crystal, space group, system, experimental value, functional, theoretical smallest direct gap [eV]
LiRhF₄, Cmmm, uniaxial strain ∥ [010]: -1.2%, -, DFT-PBEsol, 1.269
GaAl₃N₄, P3m1, external pressure of 20 GPa, "Al0.75Ga0.25N (alloy, wurtzite, P63mc): band gap 5.25 eV (film, 300 K, deep-UV photoluminescence)", mBJ, 4.976
zinc-blende ZnTe, -, -, band gap 2.26 eV (298 K), DFT-HSE06, 2.154
Pt₂Cu₂AsPS₄, Cm, external pressure of 4 GPa, -, DFT-HSE06, 1.343
delafossite silver indium oxide, R-3m, uniaxial strain ∥ [11-20]: -1%, "unstrained AgInO2 (3-layer polytype, R-3m): smallest direct gap 3.0 eV (powder, diffuse reflectance)", WC, 0.974
Li₃N (trilithium nitride), Pm-3m, -, -, r2SCAN0, 3.523
Cd₂Zn₃O₅, R-3m, at the lattice parameters of Mg₂Zn₃O₅, "Cd0.4Zn0.6O (alloy, wurtzite, P63mc): optical gap 2.95 eV (direct, electrodeposited polycrystalline film, optical transmission)", DFT-r2SCAN, 1.279
GeSi₇C₈, P-4m2, -, -, GFN1-xTB (tight binding), 2.087